{"formula": "trigonal Pm2Y2O5Se", "sg": "No. 164", "xc": "HSE06", "remark": "4f levels left out", "calculated band gap [eV]": 3.19}
{"formula": "Ti5C4Bi", "sg": "P63/mmc", "xc": "r2SCAN", "calculated band gap [eV]": 0.00}
{"formula": "tetragonal Sr2PdSe", "sg": "No. 141", "xc": "HSE06", "calculated band gap [eV]": 1.39}
{"formula": "orthorhombic CaLu2HfSe6", "sg": "No. 63", "xc": "r2SCAN", "calculated band gap [eV]": 1.58}
{"formula": "tetragonal InAsO4", "sg": "No. 82", "xc": "HSE06", "calculated band gap [eV]": 4.78}
{"formula": "La2Mo3O12", "sg": "P-421m", "measured": "La2Mo3O12 (crystalline La2Mo3O12 with isolated MoO4 tetrahedra, C2/c): band gap = 3.6 eV (powder, diffuse reflectance)", "xc": "HSE06", "calculated band gap [eV]": 5.21}
{"formula": "rock-salt MgS", "xc": "HSE06", "calculated band gap [eV]": 3.81}
{"formula": "tetragonal CsIr2Sb2", "sg": "No. 139", "xc": "r2SCAN+rVV10", "calculated band gap [eV]": 0.00}
{"formula": "rhombohedral NaPb2BiSe2S2", "sg": "No. 166", "xc": "r2SCAN+rVV10", "calculated band gap [eV]": 0.99}
{"formula": "orthorhombic Cd2Nb2O7", "sg": "No. 46", "xc": "HSE06", "calculated band gap [eV]": 3.56}
{"formula": "CsNbOF4", "sg": "C2", "xc": "HSE06", "calculated band gap [eV]": 6.30}
{"formula": "tetragonal Pd3As", "sg": "No. 82", "xc": "B3LYP", "calculated band gap [eV]": 0.00}
{"formula": "orthorhombic Na2Ge2Se5", "sg": "No. 33", "xc": "r2SCAN+rVV10", "calculated band gap [eV]": 1.87}
{"formula": "cubic NaCu3S2", "sg": "No. 227", "xc": "HSE06", "calculated band gap [eV]": 2.41}
{"formula": "LuNb11O29", "sg": "P1", "xc": "HSE06", "calculated band gap [eV]": 3.49}
{"formula": "Na3Fe6Co18SiP14", "sg": "Cmm2", "xc": "r2SCAN", "calculated band gap [eV]": 0.00}